Calculated properties

## PSU (#129), (100) slab, 9.3 Å thick film
r2SCAN meta-GGA results
magnetic moment: 0.78 μ_B/atom

## ordered Si1.5Ge0.5C (#115)
GGA-PBEsol results
DOS within ~0.4 eV of EF: 0.187 states/eV per atom

## arsenopyrite-type AsFeTe, (100) slab, 11.2 Å thick film
WC results
remark: doubtful: the gap is so narrow that the bands may be crossed or inverted
calculated minimum direct energy gap: 0.137 eV

## Ag2AsCuO4 (#1), H-on-O substitution (site 3 of 4), sublattice concentration 1/16
GGA-PBEsol results
remark: doubtful: the moment doesn't fit the electron count, so bands are partly filled on this k-mesh
net magnetic moment of the simulation cell (spin only): 0.860 Bohr magnetons
largest local magnetic moment (spin contribution): 0.329 Bohr magnetons

## CaMg5Sn6 (#12), (010) slab, 7.2 Å thick film
rev-vdW-DF2 results
DOS within ~0.2 eV of EF: 0.514 states/eV per atom

## Ba2Bi3Ca4F2 (#139)
r2SCAN meta-GGA results
lattice parameter along the a axis: 4.944 Å
c: 26.90 Å

## Ba2Cl6Sr (#189)
DFT-LDA results
calculated largest energy gap near the Fermi level: 4.005 eV
calculated highest occupied to lowest unoccupied eigenvalue gap: 4.005 eV

## Ag4BiSb (#216), Sn-on-Bi substitution, sublattice concentration 1/4
optB88-vdW results
remark: doubtful
DOS within ~0.4 eV of EF: 0.382 states/eV per atom

## perovskite NaO3Os, (100) slab, 10.7 Å thick film
TM results
remark: doubtful
DOS within ~0.2 eV of EF: 0.328 states/eV per atom

## Au2IrLa4Rh3 (#8)
MACE-MPA-0 (machine-learned potential) results
modulus of rigidity (Hill average): 23.34 GPa
modulus of elasticity (Hill average): 63.90 GPa
highest phonon frequency at q = 0 for the cell used in the calculation: 139.4 cm⁻¹
energy relative to the composition-weighted average of La2Rh2Au and La2Ir2Au in their Cmmm forms: 0.101 meV per atom
ν (Hill average): 0.369
aggregate compressional wave velocity VP: 3.313 km s⁻¹

## SnPtSe4 (P-3m1), Al substituting for Pt, 12.5% Al
r2SCAN+D3(BJ) results
lattice parameter along the a axis: 3.768 Å
c: 22.90 Å
average distance from the dopant site to its 6 nearest neighbors: 2.567 Å
relative change in mean atomic volume: -0.216 %

## CoFePt (#107), (110) slab, 5.7 Å thick film
GGA-PBEsol results
average nearest-neighbor distance: 2.437 Å
slab thickness between the outermost nuclei: 3.855 Å
minimum interatomic distance: 2.317 Å

## O2V (#2), (100) slab, 9.2 Å thick film
r2SCAN meta-GGA results
ionization potential (IP): 6.38 eV

## Au3In2Pt (#12), (100) slab, 12.7 Å thick film
r2SCAN+SOC results
DOS within ~0.2 eV of EF: 0.276 states/eV per atom

## chalcopyrite CdP2Si
HSE12 results
calculated largest energy gap near the Fermi level: 2.239 eV
calculated highest occupied to lowest unoccupied eigenvalue gap: 2.239 eV
expt.: band gap 2.2 eV (chalcopyrite, 0 K)

## CrB-type ScSi (Cmcm), (100) surface, 9.9 Å film
GGA-PBEsol results
work function φ: 3.96 eV

## ordered AlAs0.4Sb0.6 (#8), (010) slab, 4.2 Å thick film
r2SCAN meta-GGA results
EA: 3.64 eV

## ordered Mg0.5Hg0.25Zn0.25S (#121)
SOGGA results
B0: 64 GPa

## AlAsO4 (#4)
optPBE-vdW results
electron band mass: 0.55 m_0

## ZrAuGa (P63mc), (11-20) surface, 4.4 Å film
HSE06 hybrid DFT results
remark: doubtful
DOS within ~0.2 eV of EF: 0.608 states/eV per atom

## S2Y (#12), (010) slab, 8.5 Å thick film
HSE06 hybrid DFT results
EA: 2.74 eV

## N5Nb3Ti2 (#139), (110) slab, 4.3 Å thick film
HSE06 hybrid DFT results
calculated E_gap: 0.00 eV

## CoNdSb2 (#129)
PBEsol+U results
calculated E_gap: 0.00 eV

## FeN2 (#58)
GGA-PBEsol results
volume per atom: 7.4 Å^3/atom

## FeHfMnZr (#216)
r2SCAN meta-GGA results
DOS within ~0.4 eV of EF: 0.925 states/eV per atom
largest local magnetic moment (spin contribution): 0.004 Bohr magnetons

## ordered Na0.75Li0.25O (#38)
SCAN+rVV10 results
remark: doubtful: it includes the strain energy of another functional's geometry
energy relative to the composition-weighted average of LiO and NaO in their P42/mnm forms: 24.71 meV per atom

## CsYSnCl6 (P312), (11-20) surface, 7.2 Å film
MGGAC results
ionization potential (IP): 7.13 eV

## GaPdRhZn (#99), (110) slab, 10.7 Å thick film
DFT-LDA results
DOS within ~0.2 eV of EF: 0.326 states/eV per atom

## AlBiO4 (#65), (100) slab, 9.7 Å thick film
r2SCAN+D3(BJ)-ATM results
surface energy γ: 1.92 J m⁻²

## AlGa2N2P (#44), (100) slab, 8.5 Å thick film
r2SCAN+SOC results
EA: 3.65 eV

## SrCaCu4O4 (I-4m2)
HSE06 hybrid DFT results
D_calc: 5.215 g/cc
average nearest-neighbor distance: 1.949 Å
lattice parameter along the a axis: 5.424 Å
c: 9.651 Å
mean nearest-neighbour (NN) distance of strontium for a coordination number of 6: 2.620 Å
mean nearest-neighbour (NN) distance of calcium for a coordination number of 6: 2.572 Å

## As2K4Zn (#166)
GGA-PBEsol results
D_calc: 2.473 g/cc
average nearest-neighbor distance: 2.896 Å
lattice parameter along the a axis: 5.688 Å
c: 26.72 Å
mean nearest-neighbour (NN) separation for arsenic: 2.291 Å
expt.: a = 5.753, c = 26.866 Å (293 K, diffraction)